First-principles data

When unstrained MnPSe3 (R-3) is measured, the optical gap is 2.27 eV (at an unstated temperature, by optical absorption). r²SCAN predicts that manganese phosphorus triselenide (C2/m, monoclinic) (using the MnPS3 cell parameters) has a computed minimum direct band gap of 0.892 eV.
GGA-PBEsol gives Al4CoNd (Pmma, orthorhombic) a total magnetic moment per atom of 0.6 μ_B/atom.
GGA-PBEsol predicts that a nanosheet of tin(II) sulfide (both in-plane lattice constants changed by +1.5%) has an ionisation energy of 4.6 eV.
PBE+D3(BJ) gives AlB3As4 (Imm2) a frequency of the lowest Γ-point optical mode (negative values denote imaginary frequencies) of -182.7 cm⁻¹.
PET-OMat-S (machine-learned potential) predicts that Ga3Ge2 (P4/mbm) (remark: doubtful: it relaxed to a cell whose proportions differ from the given one's by over 8%) has a V/N of 20 Å³/atom.
GGA-PBE predicts that HfTi3O8 (P2/m) has a hole effective mass (harmonic mean over directions) of 2.192 m0.
PBE+D3(BJ) gives ordered Sn0.5Ge0.5 (P63mc, hexagonal) a ΔH_f of 0.1 eV atom⁻¹.
r²SCAN gives AlGa5As6 (Cm, monoclinic) (+0.5% (001) biaxial strain) a cell parameter a of 14.95 Å, a b-axis length of 4.018 Å, a c-axis lattice parameter of 9.525 Å, a ρ of 4.981 g/cm³, a mean NN distance of 2.455 Å and a shortest Ga–neighbor distance in the first coordination shell of 2.449 Å.
GGA-PBE gives zinc metasilicate (Ibam, orthorhombic) (uniaxial [001] strain of +2.4%) a longest Si–X distance (X = first-shell neighbor) of 1.653 Å and an avg. transverse strain ε_T of -1.192 %.
GGA-PBE gives BiNaRb2Cl6 (P4/mmm, tetragonal) (+2% (001) biaxial strain) an elastic strain energy of 4.109 meV atom⁻¹ and a mean biaxial stress (tension positive) of 1.003 GPa.
rev-vdW-DF2 gives SnPb2Se2Te (P3m1) a ρ of 7.476 g/cm³, a mean NN distance of 3.082 Å, a cell parameter a of 4.410 Å, a c-axis lattice parameter of 10.80 Å and an average nearest-neighbor distance at the 6-coordinate Pb site of 3.129 Å.
WC gives Rh3LaB (Pm-3m, cubic) a frequency of the lowest Γ-point optical mode (negative values denote imaginary frequencies) of 81.83 cm⁻¹.